Computed values

When Zn3Au2K (P6/mmm, no. 191) is calculated with DFT-r2SCAN, the volume is 20.3 Å³/atom.
We ran DFT-r2SCAN on NaYB8 (Cmmm) and found that its volume is 10.2 Å³/atom.
When Ag2KF6 (Aea2, no. 41) is calculated with DFT-r2SCAN, the volume is 15.3 Å³/atom.
When NbTe2Cl5 (P-1, no. 2) is calculated with r²SCAN+rVV10, the volume is 28.1 Å³/atom.
When U4As3 (I-43d, no. 220) is calculated with DFT-PBE, the volume is 22.4 Å³/atom.
We ran DFT-r2SCAN on Ni2HfGa (Fm-3m) and found that its volume is 13.7 Å³/atom. Experimentally, it has a volume of 13.81 Å³/atom (diffraction).
When rock-salt CsBr (Fm-3m) is calculated with r²SCAN+rVV10, the volume is 47.1 Å³/atom.
We ran r²SCAN+rVV10 on CuCsTe4 (P2_12_12_1, no. 19) and found that its volume is 35.1 Å³/atom.
When CrRbF3 (P3_121, no. 152) is calculated with r²SCAN+U, the volume is 15.2 Å³/atom.
We ran r²SCAN+U on RhNi3Li2O6 (C2/m, no. 12) and found that its volume is 9.1 Å³/atom.
When Cu5YO8Cl (Immm, no. 71) is calculated with DFT-r2SCAN, the volume is 12.7 Å³/atom.
We ran DFT-r2SCAN on BaSiO3 (R-3m) and found that its volume is 11.8 Å³/atom.
When Re3S2I3Br2 (P-1, no. 2) (without spin polarization) is calculated with DFT-PBE, the volume is 37.4 Å³/atom.
When MgAuF5 (P-1) is calculated with DFT-r2SCAN, the volume is 13.6 Å³/atom.
We ran r²SCAN+rVV10 on KAs2BrCl6 (Cmcm) and found that its volume is 32.0 Å³/atom.
We ran DFT-HSE06 on chalcopyrite BeGeAs2 and found that its volume is 19.7 Å³/atom.